Calculated properties

Q: What does PBEsol give for In4GaAlSb6 [#8]?
A: The volume is 32.7 Å³ per atom.

Task: estimate the PBEsol result for AlNbO4 [Pbcn] (-1.2% biaxial strain in the (001) plane).
Answer: volume 9.9 Å³ per atom

Task: estimate the PET-MAD-S 1.6 (machine-learned potential) result for InGaPAs [#156].
Answer: volume 24.2 Å³ per atom

Q: What does PBEsol give for WMoO6 [#25] (+2% isotropic strain within the (010) plane)?
A: The volume is 14.4 Å³ per atom.

Task: estimate the r²SCAN result for HfTa5C6 [#164].
Answer: volume 11.3 Å³ per atom

Task: estimate the LDA result for ScBAlN3 [#156].
Answer: volume 8.1 Å³ per atom

Q: What does SevenNet-0 (machine-learned potential) give for Li2PNO2 [Cmc21] (+2% biaxial strain in the (010) plane)?
A: The volume is 10.2 Å³ per atom.

Task: estimate the rigid-ion Morse (force field) result for Mg4SnGeSi2O12 [#1] (+1% isotropic strain within the (100) plane) (remark: doubtful: it relaxed to a cell whose proportions differ from the given one's by over 8%).
Answer: volume 12.6 Å³ per atom

Q: What does PBEsol give for Tl2SbBi [#123] (uniaxially strained by +1% along [001])?
A: The volume is 29.2 Å³ per atom.

Q: What does MACE-MPA-0+D3(BJ) (machine-learned potential) give for In2AlN3 [#156] (-2% isotropic strain within the (0001) plane)?
A: The volume is 13.5 Å³ per atom.

As measured, unstrained Ru (P63/mmc) has a volume of 13.57 Å³/atom (diffraction).
Q: What does GFN1-xTB (tight binding) give for Ru (+0.5% isotropic strain within the (0001) plane)?
A: The volume is 14.2 Å³ per atom.

In experiments on NaNO3 (R-3c), the volume is 12.48 Å³/atom (293 K, diffraction).
Q: What does PBEsol give for soda niter (NaNO3)?
A: The volume is 12.4 Å³ per atom.